First-principles data

CoS2 (space group Pa-3) by PET-OMATPES (a learned potential that was trained on r²SCAN), at its own relaxed structure and not DFT's → mean atomic volume 14.1 Å³/atom; vs measured: volume = 14.16 Å³/atom (295 K, diffraction)
orthorhombic GaDy₄SbS₉ (space group Aea2) by DFT (PBE) → mean atomic volume 22.2 Å³/atom; vs measured: volume = 21.73 Å³/atom (293 K, diffraction)
senarmontite (diantimony trioxide) by r²SCAN+rVV10, corrected for spin-orbit coupling → computed direct band gap 3.56 eV; vs measured: Sb2O3 (Pccn): band gap = 3.32 eV (powder, UV-Vis diffuse reflectance)
perovskite potassium nickel trifluoride (space group Pm3̄m) by HSE06+D3 → elastic stiffness c33 168 GPa, elastic stiffness c44 39.1 GPa, elastic stiffness c66 39.1 GPa